{"formula": "P2NBrCl6", "sg": "C2/c, #15", "xc": "r²SCAN+D4", "mass density [g/cm³]": 2.16, "energy above the lowest-energy combination of other phases [meV atom⁻¹]": 13}
{"formula": "NaRh6GeAs3", "sg": "P-6m2, #187", "xc": "r2SCAN", "net magnetization [μB/atom]": 0.00}
{"formula": "CuFeF4", "sg": "I4/mcm", "xc": "r2SCAN", "heat of formation [eV atom⁻¹]": -2.09}
{"formula": "Y3Tl2", "sg": "P4/mbm", "xc": "a learned potential, on a structure that the potential relaxed and DFT didn't", "volume of the MLFF-optimized structure without DFT optimization [Å³/atom]": 28.11, "MLIP formation energy (MLIP-relaxed structure, no DFT relaxation) [eV atom⁻¹]": -0.491, "MLIP energy above competing phases (MLIP-relaxed structure, no DFT relaxation) [meV atom⁻¹]": 42}
{"formula": "EuPtAs", "sg": "I41md, #109", "xc": "r2SCAN", "V/N [Å³/atom]": 22.2}
{"formula": "NaCl (table salt)", "sg": "P63/mmc, #194", "xc": "r2SCAN", "heat of formation [eV atom⁻¹]": -2.04, "expt.": "NaCl (rock salt (B1), Fm-3m): formation enthalpy -410.9 kJ/mol (298 K)"}
{"formula": "(As2I4)(NH3)", "sg": "P1, #1", "xc": "r²SCAN+D4", "V/N [Å³/atom]": 27.9}
{"formula": "YMgPd2", "sg": "Fm-3m, #225", "case": "compare: mixture", "xc": "RPBE against the same mixture", "ΔE_RPBE vs. competing-phase mixture [meV atom⁻¹]": 16}
{"formula": "TiNb2MoC4", "sg": "P3m1, #156", "xc": "r2SCAN", "mass density [g/cm³]": 7.34, "energy above the lowest-energy combination of other phases [meV atom⁻¹]": 30, "E_coh [eV atom⁻¹]": 7.29, "DOS at the Fermi level [per eV per atom]": 0.20}
{"formula": "CsCoO2", "sg": "P212121, #19", "xc": "r²SCAN+U", "calculated minimum direct energy gap [eV]": 1.94}
{"formula": "KFeO2 (potassium ferrite)", "sg": "Pna21, #33", "xc": "r²SCAN+U", "heat of formation [eV atom⁻¹]": -1.79, "expt.": "KFeO2 (Pbca): formation enthalpy -691 kJ/mol (298 K, thermochemical tables)"}
{"formula": "AgFeCl5", "sg": "P21/m", "xc": "r²SCAN+rVV10", "mass density [g/cm³]": 2.94, "energy above the lowest-energy combination of other phases [meV atom⁻¹]": 47, "E_coh [eV atom⁻¹]": 2.95}
{"formula": "K2MnBi2", "sg": "Ibam", "xc": "r2SCAN", "V/N [Å³/atom]": 38.9}
{"formula": "BaCu2Fe2S5", "sg": "Imma, #74", "xc": "r2SCAN", "net magnetization [μB/atom]": 0.00}
{"formula": "monoclinic thulium niobate", "xc": "PBE", "remark": "4f moments left out", "net magnetization [μB/atom]": 0.00}
{"formula": "matlockite-type strontium fluorobromide", "sg": "P4/nmm, #129", "xc": "r2SCAN", "mass density [g/cm³]": 4.70, "energy above the lowest-energy combination of other phases [meV atom⁻¹]": -60, "E_coh [eV atom⁻¹]": 4.72}
{"formula": "CsBaAl2Si2", "sg": "P-3m1, #164", "xc": "r2SCAN", "V/N [Å³/atom]": 30.3}
{"formula": "ThAuGa", "sg": "P63mc", "xc": "r2SCAN", "net magnetization [μB/atom]": 0.00}
{"formula": "MgAl2Te4", "sg": "I-42m, #121", "xc": "HSEsol", "V/N [Å³/atom]": 31.4}
{"formula": "Gd4Fe9Co5", "sg": "R-3m, #166", "xc": "r2SCAN", "mass density [g/cm³]": 8.60, "energy above the lowest-energy combination of other phases [meV atom⁻¹]": 58, "E_coh [eV atom⁻¹]": 4.62, "DOS at the Fermi level [per eV per atom]": 0.49}
{"formula": "ScMgPdCu", "sg": "P4/nmm, #129", "xc": "PBEsol", "mass density [g/cm³]": 6.09, "DOS at the Fermi level [per eV per atom]": 0.55}
{"formula": "BeZr6I12", "sg": "R-3, #148", "xc": "HSE06", "calculated minimum direct energy gap [eV]": 1.39}
{"formula": "LiPN2", "sg": "Pna21, #33", "xc": "r2SCAN", "V/N [Å³/atom]": 9.3, "expt.": "LiPN2 (I-42d): volume 9.31 Å³/atom (diffraction)"}
{"formula": "C2N2S", "sg": "Pmn21", "xc": "r²SCAN+D4", "heat of formation [eV atom⁻¹]": 0.66}
{"formula": "Mo5Si2P", "sg": "I4/mcm, #140", "xc": "PBE", "mass density [g/cm³]": 8.26, "energy above the lowest-energy combination of other phases [meV atom⁻¹]": 86, "E_coh [eV atom⁻¹]": 5.88, "DOS at the Fermi level [per eV per atom]": 0.88}
{"formula": "SiH2F2", "sg": "P21/c, #14", "xc": "r²SCAN+D3", "calculated bandgap [eV]": 7.07}
{"formula": "CsNaGeF6", "sg": "F-43m, #216", "xc": "r2SCAN", "heat of formation [eV atom⁻¹]": -2.92}
{"formula": "Cs2NiPdF6", "sg": "Fm-3m, #225", "xc": "r²SCAN+U", "mass density [g/cm³]": 5.79, "energy above the lowest-energy combination of other phases [meV atom⁻¹]": 18}
{"formula": "Au2AsS2", "sg": "C2/m, #12", "xc": "r²SCAN+rVV10", "heat of formation [eV atom⁻¹]": -0.11}
{"formula": "ScVC2", "sg": "P-6m2, #187", "xc": "r2SCAN", "heat of formation [eV atom⁻¹]": -0.63}
{"formula": "CsKTa2O6", "sg": "C2/m", "xc": "r2SCAN", "V/N [Å³/atom]": 16.7}
{"formula": "ThNTe2", "sg": "Cmcm, #63", "xc": "optB86b-vdW", "net magnetization [μB/atom]": 0.00}